Simulation summary

Crystal & Symmetry & Theory & Remark & Result & experiment \\
\hline
LiCrGe2O6 & P21/c & BLYP & - & average volume per atom 12 Å³ per atom & volume = 10.79 Å³/atom (295 K, diffraction) \\
Li2PbGeS4 & #121 & r2SCANh & - & unit-cell edge length a 6.517 Å; c 7.841 Å & a = 6.522, c = 7.76 Å (tetragonal, 173 K) \\
La3Te4 & #220 & RPBE & - & longitudinal sound velocity 3.29 km/s; transverse speed of sound 1.69 km/s; θ_Debye 175 K & Debye temperature = 205 K (calorimetric, low-temperature heat capacity) \\
2-MnP4 & P-1 & vdW-DF2 & - & unit-cell edge length a 5.276 Å; unit-cell edge length b 6.027 Å; c 6.046 Å; lattice angle α 106.94 degrees; lattice parameter β 115.91 degrees; γ 93.51 degrees & a = 5.861, b = 5.104, c = 5.836 Å (diffraction, on the paper's own axes) \\
scheelite-type BaWO4 & - & r2SCANh & without LO-TO splitting & highest Γ-point phonon frequency 955 1/cm & highest zone-centre phonon = 926 cm⁻¹ (scheelite, single crystal, 300 K, Raman scattering) \\
AuCl3 & #14 & hybrid DFT (HSE06) & - & heat of formation -0.3 eV atom⁻¹ & formation enthalpy = -28.1 kcal/mol, or -0.305 eV/atom (298 K) \\
CePt2 & #227 & optB88-vdW & - & heat of formation -1.0 eV atom⁻¹ & - \\
Ba5In4Te4S7 & Imm2 & DFT-PBEsol & - & average volume per atom 31 Å³ per atom & volume = 31.43 Å³/atom (293 K, diffraction) \\
NaAsS2 & #14 & r2SCANh & - & average volume per atom 24 Å³ per atom & volume = 23.13 Å³/atom (diffraction) \\
B2 PdAl & Pm-3m & hybrid DFT (HSE06) & - & unit-cell edge length a 3.052 Å & a = 3.046 Å (CsCl type (B2), high-temperature form, X-ray diffraction) \\
La3Si2 & P4/mbm & vdW-DF-cx & - & heat of formation -0.7 eV atom⁻¹ & - \\
Cd4As2I3 & Pa-3 & optB86b-vdW & - & average volume per atom 31 Å³ per atom & volume = 30.46 Å³/atom (diffraction) \\